DFT results

At the DFT-r2SCAN level, In2Ti8N9 in No. 166 shows a density of 5.84 g/cm³, an energy above competing phases of 45 meV/atom, a cohesive energy of 6.12 eV/atom and a states at Fermi level of 0.34 per eV per atom. At the DFT-r2SCAN level, Sc5SiS4 in No. 87 shows a density of 3.46 g/cm³, an energy above competing phases of 2 meV/atom, a cohesive energy of 5.54 eV/atom and a states at Fermi level of 0.40 per eV per atom. According to DFT-r2SCAN, YCu3Al2 in No. 65 has a volume of 15.7 Å³/atom. At the r2SCANh level, Ag15ZnSiP15N32 in No. 82 shows an energy above competing phases of 121 meV/atom. At the DFT-r2SCAN level, Pt3Cd8 in No. 139 (spin-unpolarized) shows a volume of 22.6 Å³/atom. At the DFT-r2SCAN level, a (01-13)-oriented surface of Pd3Cu3Zn2Al4 in No. 164 shows a surface energy of 1.40 J/m2. According to r2SCAN+rVV10, a (001)-oriented surface of Ga5As4 in No. 119 has a surface energy of 0.93 J/m2. According to DFT-r2SCAN, Pd3As2 in No. 72 has a formation energy of -0.35 eV/atom. At the DFT-HSE06 level, Rb2Cu2ZnSeS2 in No. 62 shows a calculated least direct gap of 2.23 eV. At the DFT-PBEsol level, Ti7C6Te in No. 194 shows a bulk modulus of 221 GPa. According to PBEsol ΔSCF, scaled to measurement, Li3YB2N4 in P-3m1 has an estimated energy of Ce³⁺'s lowest 4f-5d absorption of 2.53 eV. According to r2SCAN0, Ba7Ca8SnO16 in No. 31 has a calculated band gap of 4.25 eV.